{"compound": "SnSi2", "space_group": "Fm-3m", "method": "GFN1-xTB (tight binding)", "energy relative to the Cm structure [meV/atom]": 744.0}
{"compound": "Pt2Pd2GeSi3", "space_group": "Pm, No. 6", "system": "in the Pt2Ni2GeSi3 lattice", "method": "PBE", "density of states within about 0.2 eV of the Fermi level [states/eV per atom]": 0.249}
{"compound": "beta-molybdenum disilicide", "system": "(0001) biaxial strain, ε∥ = +3%, ε⊥ = 0", "method": "r2SCAN", "energy relative to the unstrained cell [meV/atom]": 34.43, "mean in-plane stress, positive in tension [GPa]": 12.90}
{"compound": "layered perovskite distrontium ruthenate", "space_group": "I4/mmm, No. 139", "system": "under biaxial strain of -0.75% in the (001) plane", "lab value": "unstrained Sr2RuO4 (I4/mmm): volume = 13.56 Å³/atom (diffraction)", "method": "MACE-MPA-0 (machine-learned potential)", "volume [Å³/atom]": 14}
{"compound": "Zr3MnO8", "space_group": "Fmm2, No. 42", "method": "PBE+U", "volume [Å³/atom]": 11}
{"compound": "rock-salt hafnium carbide", "system": "(001) biaxial strain, ε∥ = -3%, ε⊥ = 0", "method": "PET-OMat-S (machine-learned potential)", "lowest optical phonon at the zone centre (negative if imaginary) [cm⁻¹]": 370.6}
{"compound": "HfSnTiN3", "space_group": "P3m1, No. 156", "method": "PBEsol", "density of states within about 0.2 eV of the Fermi level [states/eV per atom]": 0.097}
{"compound": "carbon (C)", "space_group": "Fd-3m, No. 227", "system": "ε_[001] = +4.5%, uniaxial", "lab value": "unstrained C (diamond, Fd-3m): band gap = 5.5 eV (300 K)", "method": "PBEsol0", "calculated band gap [eV]": 5.7}
{"compound": "VPt2Si3", "space_group": "Pmc21, No. 26", "system": "under biaxial strain of +2.4% in the (001) plane", "method": "PET-OMAD-S (machine-learned potential)", "energy relative to the unstrained cell [meV/atom]": 17.43, "mean in-plane stress, positive in tension [GPa]": 7.942}
{"compound": "InAlSb2", "space_group": "R3m", "system": "-3% uniaxial strain along [0001]", "method": "PBE", "mean transverse strain [%]": 0.692}
{"compound": "β-tungsten monoboride", "space_group": "Cmcm, No. 63", "system": "under an applied pressure of 5 GPa", "lab value": "WB (I41/amd) at ambient pressure: volume = 10.27 Å³/atom (diffraction)", "method": "r2SCAN", "volume [Å³/atom]": 10}
{"compound": "InGaPAs", "space_group": "P3m1, No. 156", "system": "ε = -3% along [0001], all other strain components zero", "method": "PBEsol", "remark": "doubtful: the gap is so narrow that the bands may be inverted", "hole mass (harmonic mean over directions) [m_e]": 0.130}
{"compound": "HoOs2Ge2", "space_group": "I4/mmm, No. 139", "method": "MACE-MPA-0 (machine-learned potential)", "volume [Å³/atom]": 18}
{"compound": "In4Se3S", "space_group": "P3m1, No. 156", "method": "PBE+D3(BJ)", "bulk modulus [GPa]": 28}
{"compound": "B2NP", "space_group": "R3m, No. 160", "method": "revPBE", "calculated smallest direct gap [eV]": 1.399}
{"compound": "Ta3MoS7Se", "space_group": "P3m1, No. 156", "method": "r2SCAN+D3(BJ)", "remark": "doubtful", "density of states within about 0.4 eV of the Fermi level [states/eV per atom]": 0.460}
{"compound": "cobalt(II) selenide (CoSe)", "space_group": "P63/mmc, No. 194", "system": "ε = -3.6% along [0001], all other strain components zero", "method": "PBEsol", "remark": "without LO-TO splitting", "highest zone-center phonon frequency [cm-1]": 308}
{"compound": "WMo2ReS8", "space_group": "Pmm2", "method": "LDA", "density of states within about 0.4 eV of the Fermi level [states/eV per atom]": 0.237}
{"compound": "In4GaAlAs6", "space_group": "Cm, No. 8", "system": "under an applied pressure of 1 GPa", "method": "MACE-MPA-0 (machine-learned potential)", "volume [Å³/atom]": 27}
{"compound": "CrFeB8", "space_group": "C2/m, No. 12", "method": "r2SCAN", "remark": "doubtful: it includes the strain energy of another functional's geometry", "formation energy [eV/atom]": -0.2}
{"compound": "InAlAsSb", "space_group": "Pmm2", "method": "PBE", "lowest optical phonon at the zone centre (negative if imaginary) [cm⁻¹]": 54.48}
{"compound": "SiGe5N8", "space_group": "Pm", "system": "+0.75% biaxial strain in the (010) plane", "method": "PBEsol", "mean electron effective mass [m_e]": 0.27}
{"compound": "La2Co3", "space_group": "Cmce, No. 64", "system": "ε = +2.4% along [001], all other strain components zero", "method": "PBEsol", "net magnetic moment [μB/atom]": 0.4}
{"compound": "tetragonal barium titanate", "lab value": "band gap = 3.3 eV (perovskite, approximate)", "method": "optB88-vdW", "calculated band gap [eV]": 1.7}